Compound; Space group; System; Theory; Remark; Result; expt.
PtNiCu2; I4/mmm; -; EAM (force field); -; elastic Debye temperature 308.4 K; -
Ti2Sn3S7Se3; P3m1; -1.5% uniaxial strain along [11-20]; r2SCAN+D3(BJ); without LO-TO splitting; highest zone-center phonon 377 cm-1; -
PbSnTeSe; P21/m; +1.2% shear strain between [100] and [010]; PET-OMat-S (machine-learned potential); without LO-TO splitting; highest zone-center phonon 119 cm-1; -
CaGaAsO; P63mc; -; r2SCAN+D3(BJ)-ATM; without LO-TO splitting; highest zone-center phonon 647 cm-1; -
Na3In3SeS5; P31m; -; DFT-PBEsol; -; formation energy -0.88 eV/atom; -
LuInOSe2; P4/nmm; -; MACE-MPA-0 (machine-learned potential); -; lowest optical phonon at the zone centre (negative if imaginary) 24.97 cm⁻¹; -
CaGe2O5; P-1; +2% biaxial strain in the (100) plane; rigid-ion Morse (force field); doubtful; "energy relative to the unstrained cell 8.384 meV/atom; mean in-plane stress, positive in tension 5.528 GPa"; -
SrAg2P; I-4m2; -; DFT (r2SCAN); -; "density 5.797 g/cm³; mean distance to the nearest neighbour 2.659 Å; lattice constant a 4.467 Å; lattice constant c 9.597 Å; mean distance from the Ag site to its 2 nearest neighbours 2.453 Å"; -
BaCd2O3; Immm; -; DFT (LDA); -; elastic Debye temperature 305.0 K; -
W2TaMo3; Cmm2; on the lattice of Ti2TaMo3; DFT-PBEsol; -; "density of states within about 0.2 eV of the Fermi level 0.475 states/eV per atom; Drude plasma energy (mean over directions) 7.097 eV; resistivity times mean free path, ρλ (mean over directions) 8.245 10⁻¹⁶ Ω m²"; -
BeMgSn2Sb4; I-42m; -; hybrid DFT (HSE06); -; theoretical band gap 0.28 eV; -
Mg4TeS3; Cm; -; DFT-PBEsol; -; formation energy -1.24 eV/atom; -
Ge3Sb2S6; R3m; -; rVV10; -; bulk modulus 33 GPa; -
Ta6NiPt3; Amm2; +1.5% biaxial strain in the (100) plane, other dimensions held; EAM (force field); without LO-TO splitting; highest zone-center phonon 165 cm-1; -
SrCa5P3At3; Cm; at 6 GPa; DD-r2SCANH+SOC; -; theoretical smallest direct gap 2.873 eV; -
Pb3SnSe4; R-3m; -; DFT-PBEsol; -; lowest optical phonon at the zone centre (negative if imaginary) 40.21 cm⁻¹; -
PrMn2Ge2; I4/mmm; -; DFT-PBEsol; -; "density 7.892 g/cm³; mean distance to the nearest neighbour 2.535 Å"; -
In2Al3As4Sb; Cm; on the lattice of In2Al3P4Sb; r2SCAN-L; -; theoretical smallest direct gap 1.546 eV; -
OsPSb; Pmn21; -; PET-OMat-S+D3(BJ) (machine-learned potential); -; "lowest optical phonon at the zone centre (negative if imaginary) 105.9 cm⁻¹; mean lattice thermal conductivity at 300 K 32.15 W/(m K); mean lattice thermal conductivity at 300 K with a single isotope of each element 33.41 W/(m K)"; -
Be2Zn2TeSe3; Pm; -2% biaxial strain in the (100) plane; DFT (r2SCAN); -; "lowest optical phonon at the zone centre (negative if imaginary) 55.04 cm⁻¹; mean electronic relative permittivity 6.410; long-wavelength refractive index (mean over directions) 2.532"; -
MgYAlSn2; P3m1; -; hybrid DFT (HSE06); -; "elastic constant C33 97.09 GPa; elastic constant C44 33.96 GPa; Poisson's ratio (Hill average) 0.264; longitudinal speed of sound in a polycrystal 4.558 km/s; transverse speed of sound in a polycrystal 2.580 km/s; elastic Debye temperature 288.0 K"; -
Na2Mg2SbBi; P4mm; -; DFT-PBEsol; -; lowest optical phonon at the zone centre (negative if imaginary) 65.08 cm⁻¹; -
Ca4Mg4Sn3Ge; I4mm; -; optB86b-vdW; doubtful: it includes the strain energy of another functional's geometry; energy of mixing from CaMgSn and CaMgGe in the P4/nmm structure 9.144 meV/atom; -
PdCuSi2; P4/mmm; -; DFT (r2SCAN); -; "density 7.028 g/cm³; mean distance to the nearest neighbour 2.662 Å; lattice constant a 3.772 Å; lattice constant c 3.756 Å; mean distance from the Si site to its 8 nearest neighbours 2.662 Å"; -
InCdVBr6; P312; on the lattice of InMnVBr6; DFT-PBEsol; without LO-TO splitting; highest zone-center phonon 247 cm-1; -
Sc2PS; P4/mmm; -; DFT-PBEsol; doubtful; energy of mixing from ScS and ScP in the Fm-3m structure -49.63 meV/atom; -
TiSn3S4Se4; P3m1; -; DFT (r2SCAN); -; electron effective mass 0.70 m_e; -
Mg4P6N12S; I-43m; -; MACE-MPA-0 (machine-learned potential); without LO-TO splitting; highest zone-center phonon 1147 cm-1; -
La2InGe; P4/mmm; -; PET-MAD-S 1.6 (machine-learned potential); -; formation energy -0.72 eV/atom; -
SnGeN2; I-42d; -; hybrid DFT (HSE06); -; lowest optical phonon at the zone centre (negative if imaginary) -272.7 cm⁻¹; -
HgCN2; P21/c; +2.4% uniaxial strain along [001], other dimensions held; hybrid DFT (HSE06); -; theoretical band gap 3.24 eV; -
chalcopyrite CuInS2; I-42d; -; DFT (r2SCAN); -; formation energy -0.65 eV/atom; formation enthalpy -221.7 kJ/mol